Simulation summary

At the PBE+D3(BJ) level, MoSSe$_{3}$V [P3m1, No. 156] (under biaxial strain of +1% in the (0001) plane) shows a strain normal to the (0001) plane of -0.503 %.
According to GGA-PBEsol, As$_{2}$Ni [Fm$\bar{3}$m, No. 225] (remark: without LO-TO splitting) has a top optical phonon of 176 cm⁻¹.
At the PW91 level, CdCu$_{2}$Sn [P$\bar{6}$m2, No. 187] shows a density of states within about 0.2 eV of the Fermi level of 0.467 states/eV per atom and a mean Fermi velocity of 9.526 10⁵ m/s.
According to r2SCAN meta-GGA, F$_{6}$GeKNa [F$\bar{4}$3m, No. 216] has a mean electron mass of 0.68 electron masses.
According to MACE-MPA-0+D3(BJ) (machine-learned potential), La$_{5}$O$_{9}$Y [P3m1, No. 156] (under biaxial strain of -2.4% in the (0001) plane) has an energy relative to the unstrained cell of 13.12 meV/atom and a mean in-plane stress, positive in tension of -5.770 GPa.
According to r2SCAN meta-GGA, HfO$_{2}$ [C2/m, No. 12] (under biaxial strain of -0.8% in the (100) plane) has an energy relative to the unstrained cell of 1.773 meV/atom and a mean in-plane stress, positive in tension of -2.341 GPa.
According to DFT-LDA, Mn$_{2}$Te$_{3}$ [R$\bar{3}$c, No. 167] (under biaxial strain of +1.6% in the (0001) plane) has a density of states within about 0.2 eV of the Fermi level of 0.847 states/eV per atom and a largest spin moment on one atom of 2.559 μB.
At the PET-OMat-S (machine-learned potential) level, Co$_{3}$MgO$_{4}$ [P2/m, No. 10] (remark: doubtful) shows a bulk modulus of 153 GPa.
According to GGA-PBE, wurtzite InN [P63mc] (at 3 GPa) has a volume of 15.7 Å³ per atom. Experiment gives InN (P63mc) at ambient pressure a volume of 15.39 Å³/atom (diffraction).
According to r2SCAN meta-GGA, InGa2AlO6 [R3] (+3.38% shear strain between [0001] and [11-20]) has an energy relative to the unstrained cell of 3.164 meV/atom and a shear stress of 2.892 GPa.
According to rigid-ion Morse (force field), O$_{6}$Si$_{2}$Ti [C222, No. 21] (under biaxial strain of -2.4% in the (100) plane) has an energy relative to the unstrained cell of 9.602 meV/atom and a mean in-plane stress, positive in tension of -4.100 GPa.
According to SevenNet-l3i5 (machine-learned potential), ZrRu3B2 [P6/mmm] (remark: without LO-TO splitting) has a top optical phonon of 622 cm⁻¹.
According to r2SCAN+rVV10, NTi (under biaxial strain of -0.75% in the (001) plane) has a volume of 9.3 Å³ per atom. Experimentally, unstrained NTi (Fm-3m) has a volume of 9.49 Å³/atom (diffraction).
At the PBE+D3(BJ) level, Al$_{4}$SSe$_{2}$Te [P3m1, No. 156] (same cell size and shape as Ga$_{4}$TeSe$_{2}$S) shows a lowest optical phonon at the zone centre (negative if imaginary) of 28.12 cm⁻¹.
According to optB88-vdW, Mn2FePd [P4/mmm] (on the lattice of Mn2FeNi) has a density of states at the Fermi level of 0.924 states/eV per atom, a mean Fermi velocity of 2.709 10⁵ m/s, a spin polarisation near the Fermi level of 26.74 % and a largest spin moment on one atom of 2.999 μB.
According to rigid-ion Morse (force field), O$_{8}$SiSn$_{3}$ [P2, No. 3] has a volume of 10.9 Å³ per atom.
At the PET-MAD-S 1.6+D3(BJ) (machine-learned potential) level, Na2GeO3 [Cmc21] (at 10 GPa) shows a volume of 11.9 Å³ per atom. In experiments on Na2GeO3 (Cmc21) at ambient pressure, the volume is 13.83 Å³/atom (diffraction).
According to GGA-PBEsol, AlGa$_{3}$Sb$_{4}$ [Pmm2, No. 25] (remark: doubtful: the gap is so narrow that the bands may be inverted) has a mean electron mass of 0.02 electron masses.
According to GGA-PBEsol, Li2CdZnF6 [R3] (-0.5% biaxial strain in the (11-20) plane) has a lattice constant c of 14.02 Å, a density of 4.596 g/cm³, a mean distance to the nearest neighbour of 1.968 Å, a shortest distance from Li to its first shell of neighbours of 1.917 Å, a longest distance from Li to its first shell of neighbours of 2.185 Å and a strain normal to the (11-20) plane of 0.376 %.
According to DFT-LDA, Ga2PAs [Pmc21] (+2.4% uniaxial strain along [010]) has a theoretical band gap of 0.40 eV. In experiments on unstrained Ga2PAs (alloy, F-43m), the band gap is 2.0 eV (300 K).
According to PET-OMat-S (machine-learned potential), damiaoite (In$_{2}$Pt) (+2% biaxial strain in (001), no Poisson relaxation) (remark: without LO-TO splitting) has a top optical phonon of 121 cm⁻¹.
According to GGA-PBE, FeNi [Pm$\bar{3}$m, No. 221] has a volume of 11.6 Å³ per atom. When FeNi (P4/mmm) is measured, the volume is 11.49 Å³/atom (diffraction).
At the GGA-PBE level, La$_{3}$N$_{3}$O$_{4}$Ti$_{2}$ [I$\bar{4}$m2, No. 119] shows a volume of 13.5 Å³ per atom.
According to PET-OMat-S (machine-learned potential), RbKS3 [Cmc21] (-1.5% uniaxial strain along [001]) has a volume of 29.9 Å³ per atom.
At the GGA-PBEsol level, As$_{4}$Mg$_{4}$RbSc [P2/m, No. 10] (under biaxial strain of +3% in the (001) plane) shows a longest distance from Rb to its first shell of neighbours of 3.721 Å and a strain normal to the (001) plane of -1.987 %.
According to PET-MAD-S 1.6 (machine-learned potential), GeNbSiTa [Pmmm, No. 47] has a volume of 16.4 Å³ per atom.
According to TPSS, IrRh [Pmmm] has a density of states within about 0.4 eV of the Fermi level of 1.152 states/eV per atom.
According to AM05, SnSi3 [R3m] (+1% uniaxial strain along [11-20]) has a volume of 23.8 Å³ per atom.
According to PET-OMAD-S (machine-learned potential), C$_{2}$InV [R3m, No. 160] has a volume of 13.6 Å³ per atom.
At the MS2 level, Mg3ZnSe4 [Pm-3m] shows a theoretical band gap of 0.00 eV.
According to GGA-PBE, O$_{6}$Pb$_{2}$ScTa [Pmm2, No. 25] has a mean electron mass of 0.35 electron masses.
According to GGA-PBE, C$_{5}$NbTa$_{2}$V$_{2}$ [Immm, No. 71] (uniaxially strained by -1.2% along [010]) has a longest distance from V to its first shell of neighbours of 2.188 Å and a mean transverse strain of 0.197 %.